Computed values

| compound | symmetry | theory | remark | result | expt. |
|---|---|---|---|---|---|
| LiAl$_{4}$O$_{5}$(OH)$_{3}$ | R3m | DFT-HSE06 | - | theoretical least direct gap 7.45 eV | - |
| TiNbVO$_{6}$ | P2$_{1}$ | DFT-HSE06 | - | theoretical least direct gap 2.34 eV | - |
| MgBeTe$_{2}$ | I-42d | DFT-HSE06 | - | theoretical least direct gap 2.85 eV | - |
| Y2MnO5 | C2/m | DFT-HSE06 | - | theoretical least direct gap 3.35 eV; theoretical band gap with spin-orbit coupling 3.34 eV | - |
| Pb4PoTe3 | Pm-3m | DFT-HSE06 | - | theoretical least direct gap 0.69 eV | - |
| Ba$_{4}$PdP$_{2}$ | I-42d | DFT-HSE06 | - | theoretical least direct gap 0.99 eV | - |
| Mo$_{4}$Te$_{5}$Se$_{3}$ | R3m | DFT-HSE06 | - | theoretical least direct gap 1.56 eV; theoretical band gap with spin-orbit coupling 1.19 eV | - |
| Li$_{2}$BiSbSe$_{4}$ | P2$_{1}$/m | DFT-HSE06 | - | theoretical least direct gap 1.71 eV | - |
| Sm$_{6}$ReO$_{12}$ | P2$_{1}$/c | DFT-HSE06 | 4f levels left out | theoretical least direct gap 2.16 eV | - |
| KSi$_{2}$P$_{3}$ | C2/c | DFT-HSE06 | - | theoretical least direct gap 1.76 eV | - |
| Sb$_{2}$Te$_{2}$Se | P-3m1 | DFT-HSE06 | - | theoretical least direct gap 0.41 eV | Sb2Te2Se (alloy, R-3m): band gap 0.24 eV (300 K, infrared transmission) |
| Hg3Se2S | C2 | r2SCAN+rVV10 | - | theoretical least direct gap 1.17 eV | - |
| CsRb$_{4}$Li$_{4}$Mg$_{6}$H$_{7}$F$_{14}$ | Cmmm | DFT-HSE06 | - | theoretical least direct gap 6.41 eV; theoretical band gap with spin-orbit coupling 6.32 eV | - |
| Zn$_{2}$AuInSn$_{2}$Te$_{8}$ | P-4 | DFT-r2SCAN | - | theoretical least direct gap 0.70 eV | - |
| WAs$_{2}$Te$_{2}$ | R3m | r2SCAN+rVV10 | - | theoretical least direct gap 1.15 eV | - |
| BeAl$_{2}$Se$_{4}$ | I-4 | DFT-HSE06 | - | theoretical least direct gap 3.28 eV | - |
| Hf$_{2}$Sn$_{4}$Ta$_{2}$O$_{13}$ | C222$_{1}$ | DFT-HSE06 | - | theoretical least direct gap 2.36 eV | - |
| LaSbSiO$_{6}$ | P-6c2 | DFT-HSE06 | - | theoretical least direct gap 5.98 eV | - |
| α-MnTe | P63/mmc | DFT-HSE06 | - | theoretical least direct gap 2.17 eV | smallest direct gap 1.3 eV (NiAs type, approximate) |
| CaAlSiO$_{4}$F | C2/c | DFT-HSE06 | - | theoretical least direct gap 7.27 eV | - |
| SiO2 | P42/n | DFT-HSE06 | - | theoretical least direct gap 7.52 eV | SiO2 (P42/mnm): optical gap 8.75 eV (single crystal, 290 K, optical absorption threshold) |
| K$_{4}$Sr$_{28}$Sn$_{11}$Bi$_{28}$ | P222 | DFT-HSE06 | - | theoretical least direct gap 0.47 eV | - |
| Ba$_{2}$ZnP$_{2}$ | Ibam | DFT-r2SCAN | - | theoretical least direct gap 1.07 eV | - |
| MgAl3ZrN5 | R3m | DFT-r2SCAN | - | theoretical least direct gap 2.65 eV | - |